First-principles data

crystal  space group  system  functional  theoretical band gap [eV]  experiment
CsCuF<sub>6</sub>  #148  (10-10) biaxial strain, ε = +1%  HSE06 hybrid DFT  2.88  -
YScCO  R-3m  -  r2SCAN meta-GGA  0.63  -
Mn<sub>2</sub>MoS<sub>2</sub>Se<sub>4</sub>  #156  -  vdW-DF-cx  0.00  -
hexagonal cadmium telluride  -  -  B3PW91  1.83  CdTe (P63mc): band gap = 1.47 eV (film, UV-Vis absorption)
LaScAl<sub>2</sub>O<sub>6</sub>  #164  -  evGW0@r²SCAN  5.44  -
TiNi2Al5  I4/mmm  -  HSE06 hybrid DFT  0.00  -
Li4HF3  Pm-3m  -  TPSSh  8.34  -
Hf3TiTe8  C2/m  -  HSE06 hybrid DFT  0.00  -
Mn<sub>4</sub>Pt<sub>2</sub>CuAg  #21  (001) biaxial strain, ε = +1%  HISS  0.00  -
ZrTaNbMoS8  Pmm2  -  r²SCAN+D3(BJ)  0.00  -
ordered Sc<sub>2</sub>Se<sub>0.5</sub>S<sub>0.5</sub>Te<sub>2</sub>  #6  -  HSE06+D3  1.28  -
LaY<sub>2</sub>O<sub>4</sub>  #63  -  HSE06 hybrid DFT  0.00  -
Ta<sub>2</sub>MoOs  #225  same cell size and shape as Ta<sub>2</sub>MoFe  DFT-LDA  0.00  -
cobalt digermanide (CoGe<sub>2</sub>)  #12  (001) biaxial strain, ε = +3%  DFT-LDA  0.00  unstrained CoGe2 (phase not stated): band gap = 0 eV (metallic, no gap)
CaRhN  #131  -  PBEsol+DMFT  0.00  -
ScFeO<sub>3</sub>  #167  -  HSE06 hybrid DFT  2.22  -
ordered Sr<sub>0.5</sub>Ca<sub>0.5</sub>O<sub>2</sub>  #12  -  HSE06 hybrid DFT  4.30  -
Ti3Mo5  P4/mmm  +2.4% biaxial strain in the (110) plane  DFT (PBEsol)  0.00  -
Mg<sub>2</sub>PtPd<sub>3</sub>  #65  (001) biaxial strain, ε = +0.75%  HSE12s  0.00  -
C4H12CuN2O4  P21/c  at 1 GPa  PBEsol+D3(BJ)  0.74  -
NbAu<sub>4</sub>  #87  -  r²SCAN-L  0.00  -
Hf<sub>5</sub>Hg<sub>4</sub>Al  #123  -  HSE12s+SOC  0.00  -
SrAg2GeS2Se2  P1  -2% biaxial strain in the (010) plane  GW (G₀W₀@HSE06)  1.41  -
Rb<sub>3</sub>NiO<sub>2</sub>  #136  FM spin arrangement  HSE06 hybrid DFT  2.38  -